Simulation summary

| Crystal | Space group | Functional | Formation energy [eV/atom] | lab value |
|---|---|---|---|---|
| LiCuO | I4/mmm | r2SCAN | -1.30 | formation enthalpy = -391.1 kJ/mol (powder, 298 K, HCl solution calorimetry at room temperature) |
| LiPdF3 | R3c | r2SCAN | -2.08 | - |
| EuBe$_3$Al$_2$O$_7$ | Cm | r2SCAN | -3.07 | - |
| PtPS | C2/c | r²SCAN+rVV10 | -0.61 | - |